Benchmark for LuFe2 (Fd-3m)

### Lattice constant a
| source | value | notes |
|---|---|---|
| PBEsol | 7.009 Å | calculated |
| expt. | 7.217 Å | MgCu2 type |
| expt. | 7.215 Å | MgCu2 type |
| expt. | 7.218 Å | MgCu2 type |

### Net moment
| source | value | notes |
|---|---|---|
| PBEsol | 0.934 μB/atom | calculated |
| WC | 0.918 μB/atom | calculated |
| r2SCAN+rVV10 | 1.184 μB/atom | calculated |
| RPBE | 0.972 μB/atom | calculated |
| PBE | 0.952 μB/atom | calculated |
| r2SCAN | 1.19 μB/atom | calculated |
| LDA | 0.861 μB/atom | calculated |
| expt. | 0.967 μB/atom | - |
| expt. | 0.99 μB | saturation moment per atom, 4.2 K, saturation magnetization |